Computed values

## Sc2SiTe5 (space group #123)
r2SCAN+rVV10 results
D_calc: 5.71 g cm⁻³
energy relative to the most stable decomposition products: 325 meV per atom
cohesive energy: 3.85 eV per atom
electronic DOS g(EF): 0.36 per eV per atom

## SiNH (space group #14), nonmagnetic calculation
r2SCAN+rVV10 results
calculated energy band gap: 4.34 eV

## GaSnSbSe5 (space group #12)
r2SCAN+rVV10 results
volume: 28.5 Å^3/atom

## Cr4S5 (space group #36)
r²SCAN results
D_calc: 4.05 g cm⁻³
energy relative to the most stable decomposition products: 51 meV per atom
cohesive energy: 4.13 eV per atom
electronic DOS g(EF): 0.35 per eV per atom

## PrBi2O4Cl (space group P4/mmm)
r2SCAN+rVV10 results
formation energy from the elements: -2.21 eV per atom

## GaSnO2 (space group R-3m), (01-15) surface
r²SCAN results
work function φ: 4.24 eV

## BaPoO3 (space group #161)
AFQMC on cohesion (with the RPA's size correction) results
atomisation energy per atom calculated with AFQMC: 4.49 eV per atom
correlation fraction of the cohesive energy (E_coh^corr/E_coh): 54 %

## Cu5MnO4 (space group #14)
r2SCAN+U results
net spin moment: 0.00 μB per atom

## RbBaNiIrO6 (space group R-3m)
r²SCAN results
volume: 13.7 Å^3/atom

## CaMg15Si8 (space group #160)
r²SCAN results
net spin moment: 0.00 μB per atom

## Ba3Sn3Bi4 (space group #160)
r²SCAN results
formation energy from the elements: -0.50 eV per atom

## ScCo2Sn (space group #139), double counting: fixed, bands: pbesol, kelvin: 600
PBEsol+DMFT at 600 K with a fixed double counting, paramagnetic results
calculated paramagnetic-phase band gap from dynamical mean-field theory: 0.0 eV
DFT+DMFT mass enhancement factor: 1.94
coefficient of the T-linear electronic heat capacity per formula unit in DMFT: 31.7 mJ/(mol K²)
largest long-lived local moment of the paramagnet along a single axis from dynamical mean-field theory: 0.49 μ_B
max. local √⟨m_z²⟩ (DMFT): 1.44 μ_B

## Hf3S5 (space group C2/c)
r2SCAN+rVV10 results
D_calc: 6.92 g cm⁻³
energy relative to the most stable decomposition products: 35 meV per atom
cohesive energy: 6.19 eV per atom
electronic DOS g(EF): 0.35 per eV per atom

## Al2WO6 (space group #136)
HSE06 results
net spin moment: 0.00 μB per atom

## Rb5K4Pt2C4I5 (space group #12)
r2SCAN+rVV10 results
D_calc: 3.78 g cm⁻³
energy relative to the most stable decomposition products: 43 meV per atom
cohesive energy: 3.79 eV per atom

## MoGeSiP6 (space group #1)
HSE06 results
calculated energy band gap: 0.68 eV

## CdTh5Se4 (space group #12)
r2SCAN+rVV10 results
B0: 97 GPa

## Sc2MoFe3 (space group #166)
r²SCAN results
calculated energy band gap: 0.00 eV

## vanadyl arsenate (space group #85)
r2SCAN+rVV10 results
B0: 54 GPa

## PtGeF8 (space group #7), nonmagnetic calculation
r2SCAN+rVV10 results
D_calc: 5.85 g cm⁻³
cohesive energy: 3.74 eV per atom

## SbBr3Cl6 (space group #2)
optB86b-vdW results
net spin moment: 0.00 μB per atom

## TiAg2 (space group #164)
r2SCAN+D4 results
shear modulus: 29 GPa
E-modulus: 80 GPa

## Cu2PtSi (space group #59)
PET-MAD, harmonic, on a structure that the potential relaxed and DFT didn't results
wavenumber of the lowest-lying q = 0 optical phonon computed with an ML potential (negative for an unstable mode): 52 cm-1
highest zone-centre mode wavenumber from an ML force field neglecting LO/TO splitting: 283 cm-1
MLIP-predicted frequency of the softest cell-doubling mode (negative for an unstable mode): -21 cm-1
largest imaginary phonon frequency from a machine-learning potential (given as negative, 0 if none): -21 cm-1
maximum phonon frequency (machine-learning potential): 317 cm-1

## Fe2ZnGa (space group P4/mmm)
r²SCAN results
energy lowering from the most stable collinear to a spiral spin structure: 0.0 meV per magnetic atom
turn angle per unit length of the magnetic spiral: 0 ° per nm
angle away from parallel or antiparallel alignment for the spiral's nearest rotating spins: 0.00 °
proportion of the spin-twist energy penalty cancelled by competing interactions: 55 %

## Zn3CoTe5 (space group #143)
r2SCAN+rVV10 results
D_calc: 6.16 g cm⁻³
energy relative to the most stable decomposition products: 51 meV per atom
cohesive energy: 2.88 eV per atom
electronic DOS g(EF): 0.23 per eV per atom

## PrZn3WN5 (space group P1)
r²SCAN results
remark: 4f levels left out
calculated lowest direct bandgap: 2.23 eV

## NaMn3AlO8 (space group #4)
HSE06 results
calculated energy band gap: 3.34 eV

## VCo3Pd2 (space group #12), (3 1 2) surface
r²SCAN results
specific surface energy: 1.87 J/m²

## Ni3BIO8 (space group #166)
r2SCAN+U results
calculated energy band gap: 2.23 eV

## NbBi2Sb (space group #49)
r2SCAN+rVV10 results
D_calc: 9.88 g cm⁻³
energy relative to the most stable decomposition products: 83 meV per atom
cohesive energy: 3.77 eV per atom
electronic DOS g(EF): 0.35 per eV per atom

## CaCo2AlSi2 (space group #38)
r²SCAN results
B0: 119 GPa

## cobalt oxyhydroxide (space group #60)
r2SCAN+rVV10 results
volume: 6.7 Å^3/atom
experiment: CoO2H (P63/mmc): volume = 7.77 Å³/atom (diffraction)